AgCuCdSiSe4 [I-4] by AMSET without the carriers' screening of phonons (r2SCAN's bands fitted to HSE06's, with spin-orbit coupling) => relative contribution of polar optical phonons to electron scattering in the pure crystal at 600 K 95 %, thermoelectric power factor (PF) anisotropy ratio, best/worst axis, with electron doping optimised for the best axis (AMSET, T = 600 K) 1.2, AMSET-calculated best-axis power factor (PF) at 600 K, maximized over electron concentration 5.5 μW/(cm K²), AMSET n-type conductivity at 600 K for n = 10¹⁹ cm⁻³ 206 S/cm, μ$_{e}$ (n = 10¹⁹ cm⁻³, 600 K, AMSET) 128 cm² V⁻¹ s⁻¹
SnS2O6F2 [P21/c] by PBE0 => ΔE$_{f}$ -1.52 eV atom⁻¹
zinc-blende InP by r2SCAN+rVV10 => largest principal value of the r2SCAN BTE lattice thermal conductivity tensor at 300 K 71.14 W/(m·K)
K$_{4}$Ti$_{2}$(O$_{2}$)$_{2}$F$_{8}$·H$_{2}$O [#15] by r2SCAN+rVV10 => volume per atom 14.1 Å³ per atom; vs measured: volume = 14.40 Å³/atom (diffraction)
zirconium tantalum carbide (ZrTaC$_{2}$) [#166] by G0W0 from r2SCAN => G0W0 quasiparticle lifetime of electrons 2 eV above the Fermi level 10.5 fs, hot-electron inelastic mean free path at 2 eV calculated with G0W0 7.9 nm, hot-electron inelastic mean free path at 5 eV calculated with G0W0 1.3 nm, inelastic lifetime τ of 2 eV holes in the G0W0 approximation 16.9 fs, hole IMFP at 2 eV (G0W0) 12.5 nm
Co$_{5}$Ni$_{7}$ intermetallic [#65] by r²SCAN => ΔE$_{f}$ 0.00 eV atom⁻¹
chalcopyrite BeSnAs2 [I-42d] by PBEsol, with HSE06's band energies => product of the hole mobility and the 3/2 power of the relative DOS effective mass 120 cm² V⁻¹ s⁻¹, μ$_{p}$ in the basal plane of a uniaxial (tetragonal, trigonal or hexagonal) crystal 810 cm² V⁻¹ s⁻¹
ordered Ag$_{2}$Te$_{0.5}$Se$_{2.5}$ (3 1 0) [#87] by r2SCAN+rVV10 => E$_{vac}$ − E$_{F}$ 5.18 eV